A sheet of SnSe2 was studied in HSE06 hybrid DFT, where its ionization potential equals 6.59 eV. Within GGA-PBEsol, barium niobium tin oxide (Ba2NbSnO6) (space group No. 123) (at 15 GPa) is found to have a density of states within about 0.2 eV of the Fermi level of 0.314 states/eV per atom. thorium titanate (ThTi2O6) (space group No. 15) was studied in r2SCAN+rVV10, where its mean electron effective mass equals 2.98 electron masses. Within GGA-PBEsol, Nb3Rh intermetallic (space group No. 223) (-1.6% biaxial strain in the (001) plane) is found to have a volume of 16.3 Å³ per atom. As measured, unstrained Nb3Rh (Pm-3n) has a volume of 16.73 Å³/atom (diffraction). Li4Cd2PbSn (space group R-3m) was studied in SevenNet-l3i5 (machine-learned potential), where its lowest optical phonon at the zone centre (negative if imaginary) equals 15.90 cm⁻¹. Within PBE+D3(BJ), hcp silver (+3% biaxial strain in the (0001) plane, other dimensions held) (remark: doubtful) is found to have an energy relative to the unstrained cell of 20.77 meV/atom. Ru2Ir5Co5 intermetallic (space group No. 156) (+3% biaxial strain in the (10-10) plane, other dimensions held) was studied in PET-OMat-S (machine-learned potential), where its energy relative to the unstrained cell equals 38.22 meV/atom and its mean in-plane stress, positive in tension equals 14.53 GPa. CoNiC2O6 (space group No. 148) (+1.6% biaxial strain in the (10-10) plane, other dimensions held) was studied in GGA-PBE, where its mean distance to the nearest neighbour equals 1.464 Å, its shortest distance from Ni to its first shell of neighbours equals 2.104 Å and its longest distance from Ni to its first shell of neighbours equals 2.135 Å. Ge2STe (space group No. 8) (-3% biaxial strain in the (100) plane) was studied in HSE06@PBE, where its computed smallest direct gap equals 0.528 eV. alpha-LiBi was studied in LAK, where its volume equals 25.6 Å³ per atom. Within GGA-PBEsol, thallium silver nickel fluoride (TlAgNiF4) (space group No. 107) (on the lattice of TlNaNiF4) is found to have a computed band gap of 0.53 eV. Within rigid-ion Morse (force field), barium strontium titanium oxide (Ba2SrTi3O9) (space group No. 99) (-1.6% biaxial strain in the (001) plane) (remark: doubtful) is found to have a volume of 12.4 Å³ per atom. Within r2SCAN meta-GGA, zirconium vanadium oxide (Zr3VO8) (space group No. 221) (at 4 GPa) is found to have a density of states within about 0.4 eV of the Fermi level of 0.217 states/eV per atom, a spin polarisation near the Fermi level of 97.96 % and a largest spin moment on one atom of 0.977 μB. tetragonal BTO (space group No. 99) was studied in PET-MAD-S 1.6 (machine-learned potential), where its volume equals 12.9 Å³ per atom. In the lab, BaTiO3 (P4mm) shows a volume of 12.85 Å³/atom (diffraction). Within MACE-MPA-0+D3(BJ) (machine-learned potential), osmium tin oxide (OsSnO) (space group No. 31) (+2.4% biaxial strain in the (001) plane, other dimensions held) (remark: doubtful: it relaxed to a cell whose proportions differ from the given one's by over 8%) is found to have an energy relative to the unstrained cell of 11.92 meV/atom and a mean in-plane stress, positive in tension of 5.012 GPa. Within MACE-MPA-0 (machine-learned potential), lead titanium tin oxide (Pb2TiSnO6) (space group No. 25) is found to have a volume of 13.7 Å³ per atom. Within GFN1-xTB (tight binding), GeSi3 (space group No. 115) (remark: without LO-TO splitting) is found to have a highest zone-center phonon frequency of 435 cm⁻¹. As measured, Si0.75Ge0.25 (diamond-type random alloy, Fd-3m) has a highest zone-centre phonon of 502 cm⁻¹ (film, 300 K, Raman scattering). CuGaO2 (space group P4mm) was studied in rev-vdW-DF2, where its volume equals 12.6 Å³ per atom. In the lab, CuGaO2 (R-3m) shows a volume of 11.32 Å³/atom (diffraction). HfSiO4 (space group Cmmm) was studied in GGA-PBE (remark: without LO-TO splitting), where its highest zone-center phonon frequency equals 832 cm⁻¹. In the lab, HfSiO4 (I41/amd) shows a highest zone-centre phonon of 1022 cm⁻¹ (powder, Raman spectroscopy). Within SevenNet-0 (machine-learned potential), TiO2(B) (space group C2/m) is found to have a bulk modulus of 170 GPa. As measured, TiO2 (rutile, P42/mnm) has a bulk modulus of 216 GPa. LuPtBi (space group P4/nmm) was studied in GGA-PBE (remark: doubtful), where its density of states within about 0.4 eV of the Fermi level equals 0.385 states/eV per atom. Within GGA-PBEsol, Ge3SiO8 (space group No. 12) is found to have a density of 5.696 g/cm³, a mean distance to the nearest neighbour of 1.833 Å, a lattice constant a of 8.738 Å, a lattice constant b of 5.691 Å, a lattice constant c of 4.385 Å and a β of the conventional cell of 90.13 °. Within GGA-PBEsol, AuScO2 (space group P63/mmc) (+3% biaxial strain in the (0001) plane) (remark: doubtful) is found to have a mean distance to the nearest neighbour of 2.053 Å and a shortest distance from O to its first shell of neighbours of 2.026 Å. Within DFT-LDA, VWCN (space group Pmn21) is found to have a volume of 9.2 Å³ per atom.